Computed values

TaRhCu4 in F-43m by DFT (r2SCAN) => density 11.81 g/cm³, mean distance to the nearest neighbour 2.506 Å, lattice constant a 6.714 Å, mean distance from the Ta site to its 16 nearest neighbours 2.815 Å
ordered Sr2Ag3Al0.5Ga0.5 in Fmm2 by r²SCAN+SOC => density of states within about 0.4 eV of the Fermi level 0.537 states/eV per atom
H4NiO2F2 in C2/m by r²SCAN+rVV10 => net moment 0.2 μB/atom
MnPd3Ni12 in P4/mmm by HISS => calculated band gap 0.0 eV
Pd4CuAgSn2 in P4/nmm by DFT (r2SCAN) (remark: doubtful) => extinction coefficient at 589 nm 2.581
KSrCO3F in P-6m2, under biaxial strain of -3% in the (0001) plane, other dimensions fixed by DFT (PBEsol) => lowest optical phonon at the zone centre (negative if imaginary) 69.78 cm⁻¹, mean electronic relative permittivity 2.429, long-wavelength refractive index (mean over directions) 1.559, birefringence (extraordinary less ordinary index) -0.125; vs experiment: unstrained KSrCO3F (P-6m2): size of the birefringence = 0.1117 (at 532 nm, refractive indices measured at five wavelengths)
Ba2GaSe in Cmcm, +1.5% shear, axes [100] and [001] by DFT (LDA) => density of states within about 0.2 eV of the Fermi level 0.646 states/eV per atom
Ba4SnBr10 in I4/m by DFT (PBEsol) => volume 36 Å³/atom
BaAg2AlSe4 in I-42m by r²SCAN+SOC => energy of formation -1.0 eV/atom
ordered Sr0.2Ba0.8Se0.8S0.2 in Immm by DFT (PBEsol) => hole mass (harmonic mean over directions) 0.449 m_e
Ag5S2Cl in C2/m by PET-OMat-S (machine-learned potential) => energy of formation -0.2 eV/atom
ordered SrPb2O2Br0.5Cl1.5 in P1, biaxially strained by -2% in the (001) plane by r²SCAN+rVV10 => hole mass (harmonic mean over directions) 2.219 m_e, energy relative to the unstrained cell 3.867 meV/atom, mean in-plane stress, positive in tension -1.174 GPa
Ba2La2O5 in P21/c, biaxially strained by -0.75% in the (001) plane by DFT (PBEsol) => energy relative to the unstrained cell 0.989 meV/atom, mean in-plane stress, positive in tension -1.051 GPa
Ti4Fe5Ga in P4/mmm by DFT (LDA) (remark: doubtful: it includes the strain energy of another functional's geometry) => energy of formation -0.5 eV/atom
NbMn3Pd12 in P4/mmm by DFT (r2SCAN) => net moment 0.9 μB/atom
ordered ScIn0.5Ga0.5O3 in R3, [11-20] axis strained uniaxially by +1.5% by DFT (r2SCAN) (remark: doubtful) => hole mass (harmonic mean over directions) 1.948 m_e
γ-ZrH, under biaxial strain of +1.6% in the (001) plane, other dimensions fixed by DFT (PBEsol) => lowest optical phonon at the zone centre (negative if imaginary) 141.2 cm⁻¹
VGaSe2 in R-3m by mBEEF => density of states within about 0.2 eV of the Fermi level 0.565 states/eV per atom, mean Fermi velocity 4.292 10⁵ m/s
FeCo4Ni in P6/mmm, on the lattice of FeCo4Pt by hybrid DFT (HSE06) => density of states within about 0.2 eV of the Fermi level 0.397 states/eV per atom, spin polarisation near the Fermi level -50.63 %, largest spin moment on one atom 3.289 μB
MnFe3Ni12 in P4/mmm by hybrid DFT (HSE06) => density of states within about 0.4 eV of the Fermi level 0.161 states/eV per atom, spin polarisation near the Fermi level 27.68 %, largest spin moment on one atom 3.966 μB
LaLiCdAs2 in P3m1, +0.75% biaxial strain in the (0001) plane by WC => hole mass (harmonic mean over directions) 0.226 m_e
SiS2 in C2/c by hybrid DFT (HSE06) => mean distance from the S site to its 2 nearest neighbours 2.132 Å
Rh2CuNiAl2 in Fmm2 by MVS => density of states within about 0.4 eV of the Fermi level 0.638 states/eV per atom
Rb2GeClBr5 in I4mm, biaxially strained by +1.6% in the (001) plane by DSH => calculated smallest direct gap 3.704 eV
TmMn2Ge2 in I4/mmm by PBEsol+DMFT => largest lasting moment of a d shell in the paramagnet 2.196 μB, largest instantaneous moment of a d shell 2.775 μB
Ag2CuSiO4 in I-4 by AM05 => net moment 0.1 μB/atom
FeTi2Si2 in P4/mbm, under biaxial strain of +1.5% in the (100) plane, other dimensions fixed by DFT (PBEsol) => density of states within about 0.2 eV of the Fermi level 0.623 states/eV per atom, spin polarisation near the Fermi level -11.78 %, largest spin moment on one atom 0.948 μB, mean in-plane stress, positive in tension 5.651 GPa
orthorhombic SnSe in Pnma, under uniaxial strain of +1.5% in the [001] direction, other dimensions fixed by vdW-DF-C09 => mean electron mass 0.22 m_e
Cl in Pbca, at a pressure of 6 GPa by HSE06+D3 => mean electron mass 1.08 m_e
ordered CdS0.6Se0.2Te0.2 in R3m by SevenNet-l3i5 (machine-learned potential) => elastic constant C44 25.70 GPa, Poisson's ratio (Hill average) 0.333, longitudinal speed of sound in a polycrystal 3.903 km/s, transverse speed of sound in a polycrystal 1.952 km/s, elastic Debye temperature 229.7 K
ordered CsInAs0.75P0.25 in P1 by hybrid DFT (HSE06) => calculated smallest direct gap 1.391 eV
PbGeTeO6 in P312 by DFT (PBEsol) => energy of formation -1.4 eV/atom